DFT results

Within VASP (r²SCAN) with the Fermi model, the junction in Si obtained by diffusing P from a 60 nm surface layer at 1×10²¹ cm⁻³ into a substrate with 2×10¹⁸ cm⁻³ B for 0.001 s at 1250 °C with 0.55 times as many interstitials is found to have a sheet resistance of 83.0 Ω/sq and an active dopant at the surface of 32.2 10¹⁹ cm⁻³. Within r²SCAN+rVV10, the (105) surface plane of O₂TeY₂ [I4/mmm] is found to have a surface energy of 1.01 J/m2. SiC: 4H-SiC with 1 C and 2 N added, structure d19147 was studied in our DFT code (PBEsol), where its energy from the start equals -1.84 eV. Within HSE06, the potassium cadmium zinc phosphide KCd₂Zn₂P₃ [R3̄m] is found to have a calculated band gap of 1.06 eV. Within our DFT code (PBE), Sc on nitride planes Al·Al·Al·Al·Al·Al·Al·Al·Al·Al·Ga·Ga on GaN at −2% strain, In in channel plane 3 (remark: planes in order from the GaN) is found to have a sheet density of 21.8 10¹²/cm², a mean barrier height of 1.91 eV, a least buckling of a nitride plane of 0.61 Å, a depth of the electron gas of 5.97 Å and a subband splitting of 1.14 eV. V5Pt [P-3m1] was studied in PBE, where its density equals 9.12 g/cm³, its energy above competing phases equals 50 meV/atom, its cohesive energy equals 5.67 eV/atom and its states at Fermi level equals 0.69 per eV per atom. GeN₂Sr [I4̄2d] was studied in HSE06, where its calculated least direct gap equals 3.91 eV. threefold vacancy beside Al in polar HfO2 at Δμ(O) = −3 eV was studied in our DFT code (r²SCAN, Freysoldt), where its depth of the first electron equals 1.50 eV, its relaxation energy of the first electron equals 1.08 eV and its binding energy equals 1.17 eV. CoSi2 on Si, type B, doped to 2.5 × 10²⁰ cm⁻³ was studied in our DFT code (LDA), where its electron barrier equals 0.381 eV, its work of separation equals 3.24 J/m², its Fermi level's depth in the slab's own bands equals 0.00 eV and its log10 of the p-type contact resistivity equals -9.01 Ω cm². Within HSE06, with the vacuum from r²SCAN+rVV10, the (010) surface of Tl2CuPS4 [C222] is found to have an ionisation energy by HSE06 of 4.30 eV and an electron affinity by HSE06 at the most stable face of 2.57 eV. GaInO₃ II was studied in HSE06, where its calculated least direct gap equals 3.54 eV, its density equals 6.73 g/cm³ and its energy above competing phases equals 0 meV/atom. Measurements on GaInO3 (β-Ga2O3 type, C2/m) find a band gap of 3.3 eV (approximate). arsenic-doped CdTe with a dopant concentration of 10^16.75 cm⁻³, grown at 1000 °C and anion share 0.2 was studied in HSE (33% exact exchange) defect energies in mass action, where its log10 of the holes per cm³ equals 16.70, its log10 of the solubility per cm³ equals 19.53 and its supersaturation equals -1.19 eV. Within r2SCAN, the lanthanum platinum germanide La₂PtGe [R3̄m] is found to have a calculated band gap of 0.00 eV. zinc-doped GaAs with a dopant concentration of 10^18.05 cm⁻³, grown at 600 °C and anion share 0.7 was studied in HSE (33% exact exchange) defect energies in mass action, where its log10 of the holes per cm³ equals 17.97, its log10 of the solubility per cm³ equals 19.68 and its supersaturation equals -0.584 eV. the lanthanum chromium nitride La₃Cr₂N₆ [I4/mmm] (spin-unpolarized) was studied in r2SCAN, where its calculated band gap equals 0.00 eV. Within r²SCAN+rVV10, intermetallic ZrHg [P4/mmm] is found to have a volume of 21.0 Å³/atom. In experiments on ZrHg (P4/mmm), the volume is 20.65 Å³/atom (diffraction). The (121) surface plane of copper beryllium gallium telluride CuBe₂GaTe₄ [I4̄] was studied in HSE06, with the vacuum from r²SCAN+rVV10, where its ionisation energy by HSE06 equals 5.21 eV and its electron affinity by HSE06 at the most stable face equals 3.62 eV. O₇Sn₂Te [C222₁] was studied in r2SCAN, where its volume equals 11.7 Å³/atom. Within G₀W₀@r²SCAN, orthorhombic CaZrO3 [Pnma] is found to have a least direct gap by G0W0 from r2SCAN of 6.27 eV and an excess of the least direct gap over the band gap by G0W0 from r2SCAN of 0.00 eV. Within r2SCAN, the (001) surface plane of AsGeNb [P4/nmm] is found to have a work function of 5.21 eV. Within r2SCAN, cubic O₇P₂Ti [Pa3̄] is found to have an electronic permittivity by r2SCAN of 3.43. BBeCsN₂ [P1] was studied in r²SCAN+rVV10, where its density equals 4.24 g/cm³, its energy above competing phases equals -34 meV/atom and its cohesive energy equals 5.17 eV/atom. the magnesium tantalum boride MgTaB₄ [P6/mmm] was studied in r2SCAN, where its mean surface energy of the equilibrium shape equals 2.23 J/m², its flatness of the equilibrium shape equals 1.59, its elongation of the equilibrium shape equals 1, its sphericity of the equilibrium shape equals 0.90 and its formation energy of a 5 nm particle equals -0.333 eV per atom. the cesium aluminum oxide Cs₆Al₄O₉ [R3̄m] was studied in PBE, where its energy of formation equals -2.25 eV/atom. intermetallic La₂Ni₂Zn [Immm] was studied in r2SCAN, where its volume equals 20.3 Å³/atom. Within r²SCAN, against HSE06's band edges, beryllium on the aluminum site (Be_Al) in AlO₄Sb [P4̄2₁m] is found to have a defect's donor level, below the conduction-band bottom of 3.66 eV, a dopant's acceptor level above the valence-band top of 1.25 eV and a defect's deepest level, from the nearer band edge of 1.25 eV. Within r2SCAN, NdCuOSe [P4/nmm] is found to have a density of 7.17 g/cm³ and an energy above competing phases of -12 meV/atom. SiO₂ with the LAU topology at 225 K and 2 bar (10% Kr, balance Ar) was studied in VASP (rev-vdW-DF2), where its selectivity equals 16.8. the calcium ruthenium phosphide CaRuP [P4/nmm] was studied in r2SCAN, where its volume equals 18.5 Å³/atom. CsPt [P63/mmc] was studied in PBE, where its density equals 7.16 g/cm³, its cohesive energy equals 3.16 eV/atom and its states at Fermi level equals 0.54 per eV per atom. The (111) surface plane of intermetallic Y₂RuPd [Fm3̄m] was studied in r2SCAN, where its work function equals 3.23 eV. The (001) surface plane of molybdenum nitride Mo₂N₃ [C2/m] was studied in r2SCAN, where its work function equals 7.15 eV.